Computed values

Calculations on the (10-10) surface of wurtzite CdSe (P63mc) (18.6 Å film) with PBEsol yield an electron affinity of 4.76 eV. When CdSe (P63mc) is measured, the electron affinity is 4.95 eV (approximate value). With PBEsol, we obtain for Sc6YGa3N10 (Amm2, No. 38) a density of 5.312 g/cm³, a mean distance to the nearest neighbour of 2.155 Å, a lattice constant a of 4.486 Å, a lattice constant b of 4.488 Å, a lattice constant c of 21.98 Å and a mean distance from Ga to its 6 nearest neighbours of 2.208 Å. With rSCAN, we obtain for a (0001)-oriented surface of α-Sc (film 20.3 angstroms in thickness) a density of states within about 0.2 eV of the Fermi level of 2.111 states/eV per atom. Calculations on a two-dimensional (2D) nanosheet of PbSn2O3 (P2_1/m, No. 11) (2-layer slab) with rev-vdW-DF2 yield an electron affinity of 3.20 eV. Calculations on a (110)-oriented surface of InP (film 6.3 angstroms in thickness) with HSE06@PBE yield a computed band gap of 1.28 eV. In experiments on bulk InP (F-43m), the band gap is 1.35 eV (300 K). Calculations on a (11-20) slab of CaSi2 (t ≈ 12 Å, outermost Ca atoms replaced with Ba) with PBEsol yield a computed band gap of 0.00 eV. With PBEsol, we obtain for NaMnP (P4/nmm) a density of states within about 0.4 eV of the Fermi level of 0.612 states/eV per atom, a spin polarisation near the Fermi level of -29.70 % and a largest spin moment on one atom of 1.447 μB. As measured, it has an ordered moment of 3.63 μB (powder, for Mn, 15 K, neutron diffraction). With WC, we obtain for NaCu4S3O (P3m1) (remark: doubtful: it includes the strain energy of another functional's geometry) a formation energy of -0.39 eV per atom. Calculations on the (010) surface of Ti2CN (C2/m) (7.5 Å film) with PBE yield a work function of 3.24 eV. Calculations on a neutral Sn vacancy (V_{Sn}) in Zr2CSn MAX phase (32-atom supercell, referenced to the pure elements) with MACE-MPA-0 (machine-learned potential) yield a formation energy of 2.14 eV. Calculations on a (0001)-oriented surface of ReRu3 (P6_3/mmc, No. 194) (film 4.3 angstroms in thickness) with PBEsol yield a work function of 5.06 eV. With EAM (force field), we obtain for FeCo4Pd (Cm, No. 8) a transverse speed of sound in a polycrystal of 2.385 km/s and an elastic Debye temperature of 350.3 K.